Compound  Symmetry  System  observed  Theory  Remark  Formation enthalpy [eV atom⁻¹]
Sr$_3$Ga$_2$As$_4$  C2/m  -  -  BEEF-vdW  doubtful: it includes the strain energy of another functional's geometry  -0.8
KIrS$_2$  P$\bar{3}$m1  -  -  r²SCAN+D3(BJ)  -  -0.9
BaSrCr$_4$O$_8$  P$\bar{3}$1m  -  -  r²SCAN  -  -2.3
IrAgCuAl$_5$  P3m1  -  -  SCAN  doubtful: it includes the strain energy of another functional's geometry  -0.4
LaZrNO$_2$  Imma  -  -  GGA-PBEsol  -  -2.8
Hg2GeSiAs4  P1  -  -  GGA-PBEsol  -  0.1
SnPtS$_4$  C2/m  -  -  MS2  doubtful: it includes the strain energy of another functional's geometry  -0.4
K$_2$Ge$_2$Se$_5$  P2$_1$/c  -  -  r²SCAN+rVV10  -  -0.8
Sn$_3$Se$_2$Te  P2/m  -  -  BEEF-vdW  doubtful: it includes the strain energy of another functional's geometry  -0.4
Hf$_4$PbC$_2$As  P$\bar{6}$m2  -  -  PET-OMat-S (machine-learned potential)  -  -0.8
Al8GaSi  P1  -  -  HSE  -  0.1
CdCr$_2$GeO$_6$  R3  -  -  GGA-PBEsol  -  -1.7
Nb$_2$Sn$_3$S$_{10}$  C2/m  -  -  r²SCAN+rVV10+SOC  doubtful: it includes the strain energy of another functional's geometry  -0.8
Li$_3$NpS$_4$  Fmmm  -  -  MACE-MPA-0 (machine-learned potential)  -  -1.3
Na$_2$AgAuTe$_2$  P$\bar{6}$m2  -  -  DFT-LDA  -  -0.5
Li$_2$BaGeS$_3$Se  Cm  -  -  SCAN  doubtful: it includes the strain energy of another functional's geometry  -1.4
Ti$_2$Mn$_2$Ir$_2$AlGe  P$\bar{4}$m2  -  -  PET-OMat-S (machine-learned potential)  -  -0.7
CaPdSi$_2$Ge  I4mm  -  -  optB88-vdW  -  -0.4
Y$_2$AuCd  Fm$\bar{3}$m  -  -  HSE  doubtful: it includes the strain energy of another functional's geometry  -0.6
TiNbS$_4$  C2/m  -  -  r²SCAN  -  -1.2
Ga2Sb4P5As  P3m1  -  -  GGA-PBEsol  -  0.1
VNiCl4I2  C2/m  -  -  r²SCAN+rVV10  -  -1.1
WPd$_3$  Pm$\bar{3}$m  -  -  RPA@PBEsol  doubtful: it includes the strain energy of another functional's geometry  0.1
RhCu$_6$Pt  P$\bar{6}$m2  -  -  PET-OMat-S (machine-learned potential)  -  0.0
Cs$_2$K$_2$CdAsP  R$\bar{3}$m  R$\bar{3}$m ordering, 100% unlike pairs  -  GGA-PBEsol  -  -0.4
WMo$_3$SSe$_7$  Pm  -  -  r²SCAN-L  doubtful: it includes the strain energy of another functional's geometry  -0.7
FeCoPd$_4$Pt$_{10}$  C2/m  -  -  r²SCAN  -  -0.1
Y$_3$Ru$_2$Au  P4/mmm  -  -  GGA-PBEsol  -  -0.5
In$_3$GaTe$_2$S$_2$  F222  -  -  GGA-PBEsol  -  -0.3
TiS$_2$  Pa$\bar{3}$  -  TiS2 (P-3m1): formation enthalpy = -426.9 kJ/mol (powder, combustion calorimetry)  rev-vdW-DF2  -  -1.2
Sc$_2$FeAg  P4/mmm  -  -  RPA@PBEsol  doubtful: it includes the strain energy of another functional's geometry  -0.2
MgIr$_2$Al$_2$  Pmmn  -  -  r²SCAN  -  -0.7